Calculations on CeRu₂Si₂ in I4/mmm (under uniaxial strain of -3% in the [100] direction, other dimensions fixed) with GGA-PBEsol yield an average nearest-neighbor distance ⟨dNN⟩ of 2.497 angstrom, a shortest bond length from Si to its first coordination sphere of 2.345 angstrom and a d_max from Si to its first coordination shell of 2.477 angstrom.
When BN (hexagonal (layered), P63/mmc) is measured, the smallest direct gap is 6.42 eV (film, 300 K, photocurrent excitation spectroscopy). With GGA-PBE, we obtain for BN in Fmm2 (+0.75% biaxial strain in the (010) plane) a theoretical minimum direct energy gap of 4.441 eV.
Measurements on ZnS (sphalerite, F-43m) find a band gap of 3.8 eV (p-type). With HSE06@PBE, we obtain for zinc-blende ZnS in F-43m (+2.4% biaxial strain in the (001) plane, other dimensions held) a theoretical energy gap of 2.9 eV.
With GGA-PBEsol, we obtain for MgZnSi₂N₄ in P2₁ a CBM effective mass of 0.35 m0.
With rigid-ion Morse (force field), we obtain for Ba₂SrSn₃O₉ in Cmmm a bulk modulus K of 154 GPa.
Calculations on VOs₂Al in Fm-3m with GGA-PBEsol (remark: doubtful) yield an enthalpy of formation of -0.4 eV/atom.
With GGA-PBEsol, we obtain for PtCo₃Si₄ in Amm2 (strained +3.38% in shear between [100] and [001]) an average nearest-neighbor distance ⟨dNN⟩ of 2.330 angstrom, a shortest bond length from Si to its first coordination sphere of 2.296 angstrom and a d_max from Si to its first coordination shell of 2.840 angstrom.
Calculations on Mg₄STe₃ in P-4m2 with RPBE (remark: doubtful) yield a hole eff. mass (directional harmonic avg.) of 0.505 m0.
With HSE06@PBE, we obtain for a sheet of MoO2Br2 (+0.5% biaxial strain in its plane) an E_vac − E_VBM of 7.7 eV.
With HSE06@PBE, we obtain for InGaSSe in P-6m2 a theoretical minimum direct energy gap of 1.299 eV.
Calculations on Y₂ScGaN₄ in P4mm with GGA-PBE yield a CBM effective mass of 0.21 m0.
Calculations on PtSnWSe6 in P3m1 (at 2 GPa) with DFT-LDA yield a theoretical energy gap of 0.0 eV.
With GGA-PBE, we obtain for Ta₃Se₈ in R-3 (lattice fixed to that of Ir₃Se₈) a density of electronic states g(E) within roughly 0.4 eV on either side of the Fermi level of 0.543 states/eV per atom.
Calculations on Ru₂PS₂Br in P2₁ (+1.5% (001) biaxial strain) with DFT-LDA yield a mean atomic volume of 16 Å^3/atom.
With PET-MAD-S 1.6 (machine-learned potential), we obtain for Ga₃AlN₄ in Cm (+3% (100) biaxial strain) an energy relative to the unstrained structure of 26.22 meV per atom and an average in-plane normal stress (+ tensile, − compressive) of 11.94 GPa.
With GGA-PBE, we obtain for TiWO₅ in Cc ((100) plane strained biaxially by +2.4%, remaining dimensions unchanged) an average nearest-neighbor distance ⟨dNN⟩ of 1.817 angstrom, a shortest bond length from W to its first coordination sphere of 1.775 angstrom and a d_max from W to its first coordination shell of 2.235 angstrom.